Formula, Symmetry, System, Functional, Remark, Result, observed
Li3ScTi2S6, P-1, -, HSE06, -, calculated least direct gap 1.35 eV, -
chalcopyrite AgGaS2, I-42d, r2SCAN-optimized structure, G₀W₀@PBE, -, calculated least direct gap 2.32 eV, "band gap = 2.64 eV (chalcopyrite, 298 K, direct)"
Ba2Lu2O5, Ima2, -, GW (G₀W₀@r2SCAN), -, calculated least direct gap 4.40 eV; quasiparticle weight at conduction bottom 0.84; calculated band gap with spin-orbit coupling 4.27 eV; calculated least direct gap with spin-orbit coupling 4.28 eV, -
tetragonal ThOTe, P4/nmm, r2SCAN-optimized structure, G₀W₀@HSE06, it relaxed far from the starting structure, calculated least direct gap 1.96 eV, "optical gap = 1.45 eV (at an unstated temperature, by optical absorption, on a single crystal)"
monoclinic BiMnO3, C2/c, -, HSEsol, -, calculated least direct gap 2.07 eV, "band gap = 0.9 eV (monoclinic distorted perovskite, powder, soft X-ray emission and absorption)"
monoclinic FeAsP, P21/c, -, GW (G₀W₀@r2SCAN), -, calculated least direct gap 0.80 eV; quasiparticle weight at valence top 0.70; quasiparticle weight at conduction bottom 0.70; calculated band gap with spin-orbit coupling 0.62 eV; calculated least direct gap with spin-orbit coupling 0.80 eV, -
Ca5Ge2P, I4/mcm, -, r2SCAN, -, calculated least direct gap 0.55 eV, -
tetragonal AgInS2, -, r2SCAN-optimized structure, evGW0, -, calculated least direct gap 1.87 eV, "band gap = 1.87 eV (chalcopyrite, direct)"
tetragonal CeLuCu2O2Te2, P4mm, -, r2SCAN, -, calculated least direct gap 0.44 eV; calculated band gap with spin-orbit coupling 0.41 eV, -
monoclinic Ti3O5(OH)2, C2/m, lattice parameters and atomic positions from r2SCAN+rVV10, G₀W₀@PBE, -, calculated least direct gap 5.05 eV, "Ti3O5(OH)2 (layered trititanate, C2/m): band gap = 3.65 eV (nanostructure, UV-vis diffuse reflectance)"
tetragonal Hf2TiNi4Sb4, I-42m, -, GW (G₀W₀@r2SCAN), -, calculated least direct gap 1.04 eV; quasiparticle weight at valence top 0.75; quasiparticle weight at conduction bottom 0.72; calculated band gap with spin-orbit coupling 0.80 eV; calculated least direct gap with spin-orbit coupling 1.04 eV, -
Rb8I3Br4, C2/m, -, r2SCAN+rVV10, -, calculated least direct gap 0.66 eV; calculated band gap with spin-orbit coupling 0.41 eV, -
triclinic VOIBr2, P-1, -, HSE06, -, calculated least direct gap 1.23 eV; calculated band gap with spin-orbit coupling 1.21 eV; calculated least direct gap with spin-orbit coupling 1.23 eV, -
spinel FeCr2S4, -, -, HSE06, -, calculated least direct gap 1.98 eV, -
AlSb, F-43m, -, revTPSS, -, calculated least direct gap 1.79 eV, "smallest direct gap = 2.22 eV (300 K, optical)"
PbVO2(SeO3)F, Pbca, on the r2SCAN structure, G₀W₀@HSE06, -, calculated least direct gap 5.02 eV, -